Simulation summary

Formula, Symmetry, System, Method, Remark, Calculated lowest direct bandgap [eV], lab value
SrB₂SnO₆, R-3, in the unit cell of CaB₂SnO₆, HSE06@PBE, -, 6.813, -
rutile SnO2, P42/mnm, -, HSE06@PBE, -, 2.749, band gap 3.59 eV
Ba₂LaSbO₆, R-3, -, HSE06@PBE, -, 6.024, -
ZnSe, -, "+3% biaxial strain in (110), no Poisson relaxation", HSE03, -, 1.940, "unstrained ZnSe (sphalerite, F-43m): band gap 2.58 eV (at Γ)"
vacancy-ordered double perovskite Rb₂SnCl₆, -, -, GLLB-SC, -, 4.803, "optical gap 4.42 eV (powder, diffuse reflectance)"
In2GaP3, I-4m2, on the lattice of In2AlP3, GGA-PBE, -, 0.691, -
CsNaS, P4/nmm, at 0.5 GPa, r²SCAN, -, 3.155, -
T2-MgAl₂C₂, -, under an applied pressure of 8 GPa, r²SCAN, -, 3.425, -
β-SiC, -, -2% uniaxial deformation along [110], GGA-PBE, -, 4.349, "unstrained SiC (3C, F-43m): smallest direct gap 6.0 eV (298 K)"
antifluorite Li₂Te, -, -, GW (G₀W₀@LDA), -, 4.534, -
HfNiSn half-Heusler, -, -, PBEsol0, -, 2.128, -
zircon-type LuPO₄, -, under an applied pressure of 12 GPa, GGA-PBEsol, -, 6.454, LuPO4 (I41/amd) at ambient pressure: band gap 8.27 eV (approximate)
SrGaSiH, P3m1, -, PBE+D3(BJ), -, 1.101, -
rock-salt BaO, Fm-3m, -, GW (G₀W₀@PBE), -, 3.118, "smallest direct gap 3.98 eV (NaCl type, single crystal, 2 K, direct gap at X point)"
NaZnP, F-43m, -, GGA-PBEsol, -, 0.619, -
YNiSb, F-43m, "+3.6% biaxial strain in the (001) plane, other dimensions held", LDA+SOC, doubtful: the gap is so narrow that the bands may be crossed or inverted, 0.923, -